Simulation summary

- Sr2CuInO3S (space group P4/nmm): DFT-HSE06 calculated largest energy gap near the Fermi level 2.025 eV, calculated HOMO-LUMO gap 2.025 eV; vs measured: band gap 2.29 eV (powder, diffuse reflectance)
- HgZn2S2Se (space group P3m1), neutral Se vacancy (next to 1 Hg and 3 Zn), 36-atom cell: DFT-r2SCAN calculated largest energy gap near the Fermi level 0.474 eV, calculated HOMO-LUMO gap 0.474 eV
- RbSO2H (space group C2/m): DFT-HSE06 calculated largest energy gap near the Fermi level 4.841 eV, calculated HOMO-LUMO gap 4.841 eV
- orthorhombic Bi1 La1 O6 Sc2 (space group #25): DD-r2SCANH calculated largest energy gap near the Fermi level 5.220 eV, calculated HOMO-LUMO gap 5.220 eV
- CsLiCl2 (space group P4/nmm): r2SCAN+D4 calculated largest energy gap near the Fermi level 5.955 eV, calculated HOMO-LUMO gap 5.955 eV
- ferroelectric LiNbO3 (space group R3c), K substituting for Nb, 12.5% K: DFT-r2SCAN calculated largest energy gap near the Fermi level 2.015 eV, calculated HOMO-LUMO gap 0.000 eV; vs measured: undoped LiNbO3 (R3c): band gap 3.88 eV (UV absorption edge)
- triclinic O2 Sn1 Zn1 (space group #2), neutral Zn-site vacancy (VZn) (site 1 of 2), 32-atom supercell: DFT-HSE06 calculated largest energy gap near the Fermi level 1.725 eV, calculated HOMO-LUMO gap 1.725 eV
- W3MoS3Te5 (space group P1): DFT-HSE06 calculated largest energy gap near the Fermi level 0.897 eV, calculated HOMO-LUMO gap 0.897 eV
- rhombohedral Ac1 Bi1 Cd2 O6 (space group #146), Ga on the Cd site (GaCd) (site 2 of 2), site fraction 1/6: DFT-PBEsol (remark: doubtful: the moment doesn't fit the electron count, so bands are partly filled on this k-mesh) calculated largest energy gap near the Fermi level 1.649 eV, calculated HOMO-LUMO gap 0.000 eV
- CdCN2 (space group R-3m), B substituting for C, 1 in 16: DFT-HSE06 calculated largest energy gap near the Fermi level 3.513 eV, calculated HOMO-LUMO gap 0.000 eV
- monoclinic Ga3 In3 S2 Te4 (space group #8), P on the S site (PS) (site 1 of 2), site fraction 1/6: r2SCAN+D3(BJ) calculated largest energy gap near the Fermi level 0.952 eV, calculated HOMO-LUMO gap 0.000 eV
- orthorhombic Cd1 Cu2 S4 Si1 (space group #31), Pt on the Cd site (PtCd), site fraction 1/4: DFT-HSE06 calculated largest energy gap near the Fermi level 1.327 eV, calculated HOMO-LUMO gap 0.560 eV; vs measured: undoped Cd1 Cu2 S4 Si1 (orthorhombic, Pmn21): band gap 2.45 eV
- monoclinic Al1 Ge1 La1 O5 (space group #15), neutral Al-site vacancy (VAl), 48-atom supercell: CAM-B3LYP (remark: doubtful) calculated largest energy gap near the Fermi level 2.479 eV
- chalcopyrite magnesium germanium arsenide, Be on the Mg site (BeMg), site fraction 1/10: DFT-HSE06 calculated largest energy gap near the Fermi level 1.534 eV, calculated HOMO-LUMO gap 1.534 eV
- monoclinic zinc tungstate, Au on the Zn site (AuZn), site fraction 1/4: DFT-HSE06 (remark: doubtful) calculated largest energy gap near the Fermi level 1.247 eV
- cristobalite-like germanium diselenide (space group #122): Hartree-Fock calculated largest energy gap near the Fermi level 8.250 eV, calculated HOMO-LUMO gap 8.250 eV; vs measured: GeSe2 (amorphous): optical gap 2.1 eV (298 K)
- monoclinic F11 Na1 Ti1 Zr2 (space group #12): HISS calculated largest energy gap near the Fermi level 6.652 eV, calculated HOMO-LUMO gap 2.973 eV, maximum local spin moment 1.557 μ_B
- stannite MgCu2SnSe4: DFT-r2SCAN calculated largest energy gap near the Fermi level 0.373 eV, calculated HOMO-LUMO gap 0.230 eV
- rhombohedral Cd1 Cl6 Na2 Pb1 (space group #146), neutral Cl-site vacancy (VCl) (site 1 of 2), 30-atom supercell: TASK calculated largest energy gap near the Fermi level 3.106 eV, calculated HOMO-LUMO gap 1.462 eV
- cadmoselite (cadmium selenide), Mo on the Cd site (MoCd), site fraction 1/18: DFT-r2SCAN calculated largest energy gap near the Fermi level 1.329 eV, calculated HOMO-LUMO gap 0.000 eV; vs measured: undoped CdSe (P63mc): band gap 1.7 eV (300 K)
- orthorhombic As1 Cd1 Na1 (space group #62): DFT-HSE06 calculated largest energy gap near the Fermi level 0.237 eV, calculated HOMO-LUMO gap 0.237 eV
- ReO3-type aluminium fluoride, Ge on the Al site (GeAl), site fraction 1/16: DFT-PBEsol calculated largest energy gap near the Fermi level 4.055 eV, calculated HOMO-LUMO gap 0.487 eV; vs measured: undoped AlF3 (R-3c): band gap 11.0 eV (approximate value)
- tetragonal silver iron sulfide (space group #122), neutral S on the Ag site (SAg), 40-atom supercell: PBE0 (remark: doubtful) calculated largest energy gap near the Fermi level 1.337 eV; vs measured: AgFeS2 (I-42d): band gap 0.88 eV (nanostructure, optical measurements on nanowire ensembles)
- monoclinic Al1 N2 Sc1 (space group #6), neutral Al-site vacancy (VAl) (site 3 of 4), 32-atom supercell: DD-r2SCANH (remark: doubtful: the cell, or its vacuum, may be too small for this result) calculated largest energy gap near the Fermi level 2.244 eV, calculated HOMO-LUMO gap 2.244 eV, total spin moment ms of the cell 1 μ_B, maximum local spin moment 0.267 μ_B
- monoclinic Ge1 N4 Si1 Zn2 (space group #6), neutral Zn-site vacancy (VZn) (4-fold site), 32-atom supercell: CAM-B3LYP calculated largest energy gap near the Fermi level 2.905 eV, calculated HOMO-LUMO gap 2.106 eV
- orthorhombic silicon monotelluride (space group #36), S on the Te site (STe), 4.17% S-doped: HSE12 (remark: doubtful: the step to a band edge, which was taken from another method's bands, may not hold here) calculated largest energy gap near the Fermi level 1.313 eV, calculated HOMO-LUMO gap 1.313 eV; vs measured: undoped SiTe (amorphous): optical gap 1.24 eV (mobility edge to mobility edge transition, pump-probe reflectivity)
- orthorhombic As2 Se1 Zn4 (space group #63), Bi on the As site (BiAs) (6-fold site), site fraction 1/8: B1WC calculated largest energy gap near the Fermi level 0.726 eV, calculated HOMO-LUMO gap 0.726 eV
- monoclinic Ca1 Pb2 Sn1 Te4 (space group #10), In on the Sn site (InSn), site fraction 1/4: DFT-HSE06 calculated largest energy gap near the Fermi level 0.297 eV, calculated HOMO-LUMO gap 0.000 eV
- orthorhombic Au1 Cs2 Sb1 (space group #63): SOGGA calculated largest energy gap near the Fermi level 1.081 eV, calculated HOMO-LUMO gap 1.081 eV
- cubic Ba2 O6 Ti1 Zr1 (space group #225), neutral Ba on the Ti site (BaTi), 40-atom supercell: DSH+SOC calculated largest energy gap near the Fermi level 4.958 eV, calculated HOMO-LUMO gap 4.958 eV; vs measured: undoped Ba2 O6 Ti1 Zr1 (alloy, Pm-3m): band gap 3.3 eV (diffuse reflectance)
- monoclinic Ge6 Se3 Sn1 Te4 (space group #8): rVV10 calculated largest energy gap near the Fermi level 0.311 eV, calculated HOMO-LUMO gap 0.311 eV
- rhombohedral Br2 Cs1 Tl1 (space group #166), Cl on the Br site (ClBr), site fraction 1/14: DSH calculated largest energy gap near the Fermi level 5.489 eV, calculated HOMO-LUMO gap 5.489 eV